DFT results

LaSH (space group P4/nmm)
functional: DFT (PBE)
B0: 73 GPa

hexagonal Cu2ScN2Cl (space group P-6m2, hexagonal), neutral antisite Cl on the N sublattice, 24-atom host supercell
functional: r2SCAN meta-GGA
DOS near EF (about ±0.4 eV): 0.669 states/eV per atom

monoclinic LiCoF4 (lithium cobalt fluoride) (space group P21/c, monoclinic)
functional: r2SCAN meta-GGA
remark: not the ground state
largest on-site spin moment: 3.054 μ_B
expt.: ordered moment 3.62 μB (for Co, 2 K, neutron powder diffraction)

monoclinic RuNi7Si4 (ruthenium nickel silicide) (space group C2/m, monoclinic), (100)-oriented surface, 10.1 Å thick film
functional: DFT (PBE)
DOS near EF (about ±0.2 eV): 0.619 states/eV per atom